Simulation summary

Q: What does r²SCAN+rVV10 give for SrCdSCl2 (P2/m)?
A: The volume is 25.8 Å³ per atom.

Task: estimate the PET-OMat-S (machine-learned potential) result for CaCo3SiGe3O12 (R-3).
Answer: volume 9.6 Å³ per atom

Q: What does PET-OMAD-S (machine-learned potential) give for Ta2W9Mo (P-3m1) (+0.8% biaxial strain in the (11-20) plane)?
A: The volume is 16.1 Å³ per atom.

Q: What does rVV10 give for C4H5N3O2 (P1) (at 4 GPa)?
A: The volume is 8.0 Å³ per atom.
In experiments on C4H5N3O2 (P1) at ambient pressure, the volume is 9.69 Å³/atom (105 K, diffraction).

Q: What does BEEF-vdW give for TiMo3S6Te2 (P3m1) ((0001) biaxial strain, ε = +0.8%)?
A: The volume is 21.5 Å³ per atom.

Q: What does HSE06+D3(BJ) give for C5As4 (R3c)?
A: The volume is 21.3 Å³ per atom.

Task: estimate the PBEsol result for Ba2In5Al3 (P-4m2).
Answer: volume 26.6 Å³ per atom

Task: estimate the PBEsol result for BaSr3O4 (Pm-3m).
Answer: volume 17.9 Å³ per atom

Task: estimate the HSE06 result for TaW2 (P63/mmc).
Answer: volume 17.3 Å³ per atom

Task: estimate the PBEsol result for Y3AlO6 (R3) (at a pressure of 3 GPa).
Answer: volume 12.2 Å³ per atom

Q: What does MEAM (force field) give for fct iron platinum?
A: The volume is 13.3 Å³ per atom.
Experiment gives it a volume of 13.70 Å³/atom (diffraction).

Q: What does WC give for CuAl2-type iron distannide ((001) biaxial strain, ε = -0.8%)?
A: The volume is 18.0 Å³ per atom.
As measured, unstrained FeSn2 (I4/mcm) has a volume of 18.92 Å³/atom (295 K, diffraction).

Q: What does PBEsol give for RuTi2O6 (P312)?
A: The volume is 10.2 Å³ per atom.

Q: What does MACE-MPA-0 (machine-learned potential) give for BeZnSe2 (P1)?
A: The volume is 20.5 Å³ per atom.

Q: What does PET-OMat-S+D3(BJ) (machine-learned potential) give for Hf2SSe3 (P3m1) (-1% biaxial strain in the (0001) plane)?
A: The volume is 23.2 Å³ per atom.

Q: What does r2SCAN give for NbCo2NiSi5 (P3m1)?
A: The volume is 13.4 Å³ per atom.

Q: What does HSE06 give for YOF (P63/mmc)?
A: The volume is 13.7 Å³ per atom.
Experiment gives YOF (R-3m) a volume of 13.10 Å³/atom (diffraction).

Task: estimate the PBEsol result for W2Si3Ge (Amm2).
Answer: volume 13.8 Å³ per atom

Q: What does SG4 give for CuAl6Sb2 (P-62m)?
A: The volume is 18.9 Å³ per atom.

Q: What does EAM (force field) give for WMo7 (Fm-3m)?
A: The volume is 17.4 Å³ per atom.

Task: estimate the SevenNet-0 (machine-learned potential) result for cubic cesium lead bromide.
Answer: volume 43.4 Å³ per atom
Measurements on it find a volume of 40.45 Å³/atom (diffraction).

Q: What does revTPSS give for Pb3HgS4 (P4/mmm)?
A: The volume is 25.3 Å³ per atom.

Task: estimate the PET-MAD-S 1.6 (machine-learned potential) result for IrGa4Al (I4/mcm).
Answer: volume 16.5 Å³ per atom

Task: estimate the PBEsol result for InSnBi (Fddd).
Answer: volume 28.7 Å³ per atom

Task: estimate the PBEsol result for Pd4CuIn5 (P3m1).
Answer: volume 18.1 Å³ per atom

Q: What does MACE-MPA-0 (machine-learned potential) give for Ca2ScAgS4 (P2/m) ([100] axis strained uniaxially by +1.2%)?
A: The volume is 21.4 Å³ per atom.

Q: What does PBEsol give for ZrRhGa (P-6m2)?
A: The volume is 16.4 Å³ per atom.

Task: estimate the HISS result for GaIn3P2Sb2 (Amm2).
Answer: volume 28.1 Å³ per atom

Q: What does r2SCAN give for Ir3Ru2 (I4/mmm)?
A: The volume is 14.0 Å³ per atom.

Task: estimate the PBEsol result for Pt3NiZn (Cmcm) (spin-paired calculation).
Answer: volume 13.7 Å³ per atom

Task: estimate the Stillinger-Weber (force field) result for Zn4S3Te (R3m).
Answer: volume 22.2 Å³ per atom

Q: What does rMS-RPBEl give for BaPtSi3 (I4mm) ((001) biaxial strain, ε = -3%)?
A: The volume is 18.8 Å³ per atom.